Computed values

## SrAgGe (P-6m2)
r2SCAN results
volume: 24.9 Å3/atom

## Sr2ScRuO6 (C2/m, monoclinic)
r2SCAN results
volume: 12.7 Å3/atom

## LaOBr (P4/nmm)
r2SCAN+rVV10 results
volume: 21.2 Å3/atom
expt.: volume = 21.07 Å³/atom (diffraction)

## Sc5SiTe4 (R-3m, rhombohedral)
r2SCAN+rVV10 results
volume: 24.4 Å3/atom

## Sr3Nd4O9 (Cc, monoclinic)
r2SCAN0 results
volume: 15.3 Å3/atom

## rhombohedral Al4C3 (R-3m)
r2SCAN results
volume: 11.5 Å3/atom
expt.: volume = 11.42 Å³/atom (diffraction)

## La4Te7 (P-42m, tetragonal)
r2SCAN+rVV10 results
volume: 33.6 Å3/atom

## ScNbGe (P4/nmm, tetragonal), treated as non-magnetic
r2SCAN results
volume: 19.0 Å3/atom

## Sc3SnN2 (P63/mmc, hexagonal)
r2SCAN results
volume: 15.0 Å3/atom

## CdZn3S4 (P-43m, cubic)
r2SCAN+rVV10 results
volume: 20.7 Å3/atom

## AgInW2O8 (P2/c, monoclinic)
HSE06 results
volume: 12.8 Å3/atom
expt.: volume = 12.95 Å³/atom (diffraction)

## Tl2MnSnTe4 (I-42m, tetragonal)
r2SCAN+rVV10 results
volume: 32.1 Å3/atom
expt.: volume = 31.72 Å³/atom (175 K, diffraction)

## zinc-blende MgO
r2SCAN results
volume: 11.8 Å3/atom
expt.: MgO (Fm-3m): volume = 9.34 Å³/atom (296 K, diffraction)

## CdInSbTe (R3m, rhombohedral)
r2SCAN+rVV10 results
volume: 34.7 Å3/atom

## Mo2Si (Fddd)
r2SCAN results
volume: 14.4 Å3/atom

## Co (Fm-3m)
r2SCAN results
volume: 10.8 Å3/atom
expt.: volume = 11.17 Å³/atom (diffraction)